Ta2Ga intermetallic [I4/mmm]; r²SCAN; theoretical density 14.07 g/cm³; mean NN distance 2.813 Å; a-axis lattice constant 3.412 Å; c 8.751 Å; mean distance between the tantalum site and the 14 closest atoms 3.004 Å
In3Al4P4As3 [R3m]; PBEsol; formation energy per atom -0.4 eV/atom
ZrRuAl intermetallic [P-62m]; HSE06 (remark: doubtful: it includes the strain energy of another functional's geometry); formation energy per atom -0.8 eV/atom
Hf2SnSSe5 [Cm], [010] axis strained uniaxially by +1%; rVV10; energy difference ΔE with respect to the unstrained lattice 0.715 meV per atom; uniaxial stress σ (positive in tension) 0.883 GPa
Sc2In2AlN5 (scandium indium aluminum nitride) [R-3m], P = 4.5 GPa; PBEsol; mean atomic volume 11 Å³ per atom
BaSrCa2Cu intermetallic [P4/mmm]; r²SCAN; product of resistivity and electron mean free path along the c direction 27.61 10⁻¹⁶ Ω m²
HfTi4Mn intermetallic [C2/m]; PBEsol; density of electronic states g(E) within roughly 0.2 eV on either side of the Fermi level 0.850 states/eV per atom; polycrystalline shear modulus in the Voigt-Reuss-Hill approximation 61.92 GPa; Young's modulus (Voigt–Reuss–Hill average) 160.8 GPa; ν (Hill average) 0.298; speed of sound (longitudinal, polycrystalline) 5.429 km s⁻¹; polycrystalline shear wave velocity 2.912 km s⁻¹
YAu [P63/mmc]; HSE06; computed electronic band gap 0.0 eV
Ti4CuAg [P4/mmm]; AM05; mean atomic volume 16 Å³ per atom
NiSiO3 [R-3], -1.5% uniaxial strain along [0001]; PBEsol (remark: without LO-TO splitting); highest Γ-point phonon frequency 761 cm⁻¹
Hf2PdAg3 intermetallic [P4mm]; LDA; density of electronic states g(E) within roughly 0.2 eV on either side of the Fermi level 0.479 states/eV per atom
HgPb2I4 (mercury lead iodide) [C2/m]; rSCAN; computed E_g (direct) 2.399 eV
AlLa2Y [P4mm]; MACE-MPA-0 (machine-learned potential); mean atomic volume 31 Å³ per atom
TaNbRu intermetallic [I4mm]; HISS (remark: without LO-TO splitting); highest Γ-point phonon frequency 279 cm⁻¹
MgZrZn2 intermetallic [P4/mmm]; PBEsol; stiffness matrix element C13 69.55 GPa; stiffness matrix element C33 96.26 GPa; stiffness matrix element C44 79.36 GPa; direction-averaged Drude plasma frequency 4.988 eV; Drude plasma frequency for light polarized in the basal plane 5.241 eV; ħω_p,c 4.438 eV
Ag2CuGeS4 [I-4]; SevenNet-l3i5 (machine-learned potential); mean atomic volume 21 Å³ per atom
La2C2N4IBr [Pm]; r²SCAN; ε(0) 15
NiAs-type scandium monotelluride, [11-20] axis strained uniaxially by +3%; r²SCAN+SOC (remark: doubtful); mean Fermi velocity ⟨v_F⟩ 2.777 10⁵ m/s
Mg3Cd2HgS6 (magnesium cadmium mercury sulfide) [P3m1]; PBEsol; K_0 59 GPa
MgInAlTe4 [I-4]; PET-MAD-S 1.6 (machine-learned potential); polycrystalline shear modulus in the Voigt-Reuss-Hill approximation 14.65 GPa; Young's modulus (Voigt–Reuss–Hill average) 36.96 GPa; stiffness matrix element C11 37.55 GPa; stiffness matrix element C12 15.31 GPa; stiffness matrix element C13 22.34 GPa; stiffness matrix element C33 39.43 GPa
Ag3In2GaO6 (silver indium gallium oxide) [C2/m]; r²SCAN; theoretical density 7.199 g/cm³; mean NN distance 2.060 Å; a-axis lattice constant 5.521 Å; unit cell dimension b 9.571 Å; c 6.544 Å; cell angle beta (conventional cell) 106.4 degrees
wurtzite-derived Mg2PN3, [001] axis strained uniaxially by -1%; BLYP; energy difference ΔE with respect to the unstrained lattice 0.547 meV per atom; uniaxial stress σ (positive in tension) -1.438 GPa
Ta5VC3 (tantalum vanadium carbide) [P3m1]; r²SCAN; density of electronic states g(E) within roughly 0.2 eV on either side of the Fermi level 0.280 states/eV per atom
Pt8Ga intermetallic [I4/mmm]; r²SCAN+rVV10; mean atomic volume 15 Å³ per atom
CuZn2BS4 [I-4]; HSEsol; hole eff. mass (directional harmonic avg.) 0.474 m0; polycrystalline shear modulus in the Voigt-Reuss-Hill approximation 48.04 GPa; Young's modulus (Voigt–Reuss–Hill average) 124.2 GPa; stiffness matrix element C11 144.5 GPa; stiffness matrix element C12 77.69 GPa; stiffness matrix element C13 79.04 GPa
ZrGa2In intermetallic [P4/mmm]; r²SCAN; density of electronic states g(E) within roughly 0.2 eV on either side of the Fermi level 0.441 states/eV per atom; direction-averaged Drude plasma frequency 6.864 eV; Drude plasma frequency for light polarized in the basal plane 6.984 eV; ħω_p,c 6.618 eV; mean ρ_0 × λ over crystal directions 10.18 10⁻¹⁶ Ω m²; resistivity–mean free path product in the basal plane 9.739 10⁻¹⁶ Ω m²
AlBN2 [Pmn2_1]; PBEsol; mean atomic volume 8 Å³ per atom
CsLiSe (cesium lithium selenide) [P4/nmm]; PET-OMat-S+D3(BJ) (machine-learned potential); K_0 21 GPa
Cd2BaP2 [I4/mmm]; r²SCAN; computed electronic band gap 0.4 eV; vs expt.: Cd2BaP2 (P-3m1): band gap 1.46 eV (powder, photoluminescence)
Na2ScPS4 [P2/m]; r²SCAN; mean distance between the phosphorus site and the 6 closest atoms 2.507 Å
BeZnTe2 (beryllium zinc telluride) [Pmn2_1]; PET-OMat-S+D3(BJ) (machine-learned potential); mean atomic volume 25 Å³ per atom
In2GaAs2Sb [P-3m1], shear strain of +1.12% between the [0001] and [1-100] directions; HISS+SOC; density of electronic states g(E) within roughly 0.2 eV on either side of the Fermi level 0.409 states/eV per atom